Simulation summary

Task: estimate the LDA result for SrYIr4 [F-43m, no. 216].
Answer: electronic DOS in a window of about ±0.2 eV centered on the Fermi energy 0.936 states/eV per atom

Task: estimate the rev-vdW-DF2 result for Sc3Ag2Zn3 [P-62m, no. 189].
Answer: electronic DOS in a window of about ±0.2 eV centered on the Fermi energy 0.911 states/eV per atom

Experiment gives VPt3 (Pm-3m) a saturation moment per atom of 0.0253 μB (Cu3Au type, atomically ordered).
Task: estimate the r2SCAN result for VPt3 [Pm-3m].
Answer: total magnetic moment per atom 0.35 Bohr magnetons per atom

Q: What does PET-OMAD-S (machine-learned potential) give for ordered Sc0.5In0.5N [R-3m, no. 166] (remark: without LO-TO splitting)?
A: The ω_max(Γ) is 618 cm^-1.

As measured, unstrained CaSi (Cmcm) has a volume of 24.22 Å³/atom (diffraction).
Q: What does SevenNet-0 (machine-learned potential) give for CrB-type CaSi [Cmcm] (-2% uniaxial strain along [100])?
A: The volume is 23.5 Å3/atom.

Task: estimate the HSE06 result for La2Zn2PSbO2 [P4mm, no. 99] (+3% uniaxial strain along [100], other dimensions held).
Answer: computed smallest direct gap 0.623 eV

Task: estimate the PET-MAD-S 1.6 (machine-learned potential) result for Ti2WAl3 [Cmmm, no. 65].
Answer: incompressibility 128 GPa

Q: What does LDA give for 1T-palladium diselenide?
A: The electronic DOS in a window of about ±0.2 eV centered on the Fermi energy is 0.414 states/eV per atom and the mean Fermi velocity ⟨vF⟩ is 5.450 10⁵ m/s.

Task: estimate the mBEEF result for ZrTaC [R3m] (on the lattice of TiTaC).
Answer: electronic DOS in a window of about ±0.2 eV centered on the Fermi energy 0.576 states/eV per atom, mean Fermi velocity ⟨vF⟩ 4.412 10⁵ m/s, directionally averaged bare plasma frequency 5.208 eV, ab-plane unscreened plasma frequency 5.026 eV, c-axis Drude plasma frequency 5.553 eV and ⟨ρλ⟩ (orientational average) 9.782 10⁻¹⁶ Ω m²

Task: estimate the r2SCAN result for GaBN2 [Pmc21, no. 26].
Answer: mean κ_lat (T = 300 K) 60.86 W/(m·K) and orientation-averaged phonon thermal conductivity at 300 K for isotopically pure material 65.28 W/(m·K)

Q: What does SevenNet-l3i5 (machine-learned potential) give for In2GaAlP4 [R3m, no. 160]?
A: The volume is 23.5 Å3/atom.

Task: estimate the HSE06 result for lutetium fluoride [P-3m1, no. 164].
Answer: computed bandgap 9.41 eV

Task: estimate the r2SCAN-L result for TaPt8 [I4/mmm, no. 139].
Answer: electronic DOS in a window of about ±0.2 eV centered on the Fermi energy 0.894 states/eV per atom

When unstrained CdTe (F-43m) is measured, the volume is 34.01 Å³/atom (diffraction).
Task: estimate the PET-OMat-S (machine-learned potential) result for zinc-blende cadmium telluride [F-43m, no. 216] (+1% uniaxial strain along [001]).
Answer: volume 36.5 Å3/atom

Q: What does HISS give for SrCuO6I [P312, no. 149] (remark: without LO-TO splitting)?
A: The ω_max(Γ) is 779 cm^-1.

Task: estimate the HSE06 result for Rb2P3N3 [Fmmm, no. 69] (remark: doubtful: it includes the strain energy of another functional's geometry).
Answer: energy of mixing ΔE_mix (reference states: RbN3 and RbP3, both in space group I4/mcm) 174.3 meV/atom

Task: estimate the mTASK result for copper(III) fluoride [C2/m, no. 12] (-2.4% biaxial strain in the (001) plane, other dimensions held).
Answer: total magnetic moment per atom 0.50 Bohr magnetons per atom

Task: estimate the EV93 result for Ba2Cu2CoO2S2 [I4/mmm, no. 139] (at 3 GPa).
Answer: computed bandgap 0.00 eV

Task: estimate the SCAN result for ordered Ga0.375Al0.625 [Cmmm, no. 65].
Answer: E_form 0.02 eV atom⁻¹

Task: estimate the r2SCAN+rVV10 result for Ca3In2Al [Cmmm].
Answer: electronic DOS in a window of about ±0.2 eV centered on the Fermi energy 0.394 states/eV per atom

Task: estimate the PBEsol result for SnHgS2 [P-3m1, no. 164].
Answer: E_form -0.27 eV atom⁻¹

Task: estimate the PBEsol result for In3AsSb2 [P-3m1].
Answer: computed bandgap 0.00 eV

Q: What does r2SCAN give for ruthenium monoboride [P63/mmc, no. 194]?
A: The volume is 10.1 Å3/atom.

Task: estimate the SevenNet-0 (machine-learned potential) result for ordered Hf1.5Zr0.5N [Amm2, no. 38] (on the lattice of ZrTi3N2).
Answer: softest optical mode frequency at q = 0 (negative if unstable) -67.02 cm^-1

Task: estimate the PBEsol result for Ba2AgAuSb2 [Pc, no. 7].
Answer: volume 30.4 Å3/atom

Q: What does LDA give for HfGe [Cmcm] (remark: doubtful: it includes the strain energy of another functional's geometry)?
A: The E_form is -0.72 eV atom⁻¹.

Q: What does AM05 give for Pt3Pd [I4/mmm] (+3% biaxial strain in the (001) plane)?
A: The volume is 15.0 Å3/atom.

Q: What does r2SCAN give for LiRuPdIn [F-43m, no. 216]?
A: The theoretical density is 9.040 g/cm3, the mean nearest-neighbour (NN) spacing is 2.698 Å, the lattice constant a is 6.231 Å and the average Li-site bond length (8 nearest neighbors) is 2.698 Å.

Task: estimate the N12 result for Eu2FeH6 [Fm-3m, no. 225] (-1% biaxial strain in the (001) plane).
Answer: volume 10.1 Å3/atom

Task: estimate the LAK result for ScTiAl4 [F-43m, no. 216].
Answer: electronic DOS in a window of about ±0.2 eV centered on the Fermi energy 0.432 states/eV per atom

Q: What does r2SCAN give for SrCaAuP [F-43m, no. 216]?
A: The volume is 24.7 Å3/atom.

Task: estimate the MS-B86bl result for WO2 [Fm-3m] (+0.5% biaxial strain in the (001) plane).
Answer: electronic DOS in a window of about ±0.2 eV centered on the Fermi energy 1.499 states/eV per atom, mean Fermi velocity ⟨vF⟩ 1.954 10⁵ m/s, energy relative to the unstrained structure 0.153 meV/atom and mean in-plane stress σ∥ (positive = tensile) 0.710 GPa